FrBaF3 in R3c by HSE → computed min. direct gap 7.223 eV
tetragonal CaLa2AlO in No. 123 by r²SCAN → out-of-plane (c-axis) ρλ product 30.93 10⁻¹⁶ Ω m²
L12 Mn3Ge, -1.2% [001] uniaxial strain by r²SCAN → net magnetic moment μ 2.34 μB/atom; vs experiment: unstrained Mn3Ge (D0_22, I4/mmm): saturation moment per atom 0.23 μB (298 K, composition Mn3.4Ge)
cubic CaTiF6 in No. 225, uniaxial [110] strain of +2%, laterally clamped by r²SCAN → computed band gap E_g 5.32 eV
wurtzite ZnSe in No. 186 by r²SCAN → minimum optical phonon frequency ω_min at the Γ point (imaginary modes negative) 54.63 cm-1, ε_∞ (isotropic average) 6.298, polarization-averaged long-wavelength refractive index 2.510; vs experiment: ZnSe (cubic, F-43m): refractive index 2.6 (single crystal, at 633 nm); ZnSe (phase not stated): electronic permittivity 5.9 (optical dielectric constant)
cubic BaSnF6 in No. 225 by PBEsol+D3(BJ) → ε_∞ (isotropic average) 1.836, polarization-averaged long-wavelength refractive index 1.355, birefringence Δn (n_e − n_o) 0.000
half-Heusler TaPtGa by GGA-PBEsol (remark: without LO-TO splitting) → highest phonon wavenumber at q = 0 (without LO–TO splitting) 202 cm-1
tetragonal VMo5Al2 in No. 115 by LDA+SOC → computed band gap E_g 0.00 eV
rhombohedral MgScCu3Ag in No. 160 by PET-OMat-S (machine-learned potential) → formation energy from the elements -0.18 eV/atom
trigonal In2GaSb3 in No. 156 by LDA → atomic volume 31.8 Å3/atom
trigonal PtSSe in No. 156 by r2SCAN+D3(BJ) → minimum optical phonon frequency ω_min at the Γ point (imaginary modes negative) 23.42 cm-1
Al4SiGe3P4 in Cm, +1% biaxial strain in the (001) plane by HSE → computed min. direct gap 1.266 eV
antifluorite Rb2O in No. 225 by LDA → atomic volume 23.4 Å3/atom; vs experiment: volume 25.52 Å³/atom (diffraction)
monoclinic Al4N2PAs in No. 8 by r²SCAN → formation energy from the elements -0.71 eV/atom
Ge3Sn in R-3m by r²SCAN (remark: without LO-TO splitting) → highest phonon wavenumber at q = 0 (without LO–TO splitting) 281 cm-1
V4WRu in P4/mmm by LDA → density of states within about 0.4 eV of the Fermi energy 0.729 states/eV per atom
monoclinic Cd3Al2GaSb3Te3 in No. 8 by LDA (remark: doubtful: it includes the strain energy of another functional's geometry) → alloy formation enthalpy from the R3m parent compounds CdAlSbTe and CdGaSbTe 1.227 meV atom⁻¹
cubic CdHfF6 in No. 225 by DD-r2SCANH → computed band gap E_g 11.72 eV
trigonal BAl3N2As2 in No. 156 by HISS → atomic volume 14.5 Å3/atom
rhombohedral Ga3Al2P2Bi3 in No. 160 by PET-MAD-S 1.6 (machine-learned potential) → incompressibility 52 GPa
Sn9Si in R3m, +1% biaxial strain in the (0001) plane by r²SCAN → atomic volume 34.2 Å3/atom
V2CGe in P63/mmc, +2.25% shear strain between [1-100] and [11-20] by SevenNet-0 (machine-learned potential) → strain-induced change in total energy 0.686 meV atom⁻¹, shear stress τ 0.820 GPa
Nd2AuZnSi2 in P-6m2, at 6 GPa by optB88-vdW+U+SOC → density of states within about 0.2 eV of the Fermi energy 0.623 states/eV per atom, largest on-site spin moment 2.895 μ_B, maximum absolute m_orb over all atomic sites 1.359 μ_B
rhombohedral Cd3GeI8 in No. 166, biaxial ε_∥ = +0.5%, (0001) plane by rVV10 (remark: without LO-TO splitting) → highest phonon wavenumber at q = 0 (without LO–TO splitting) 141 cm-1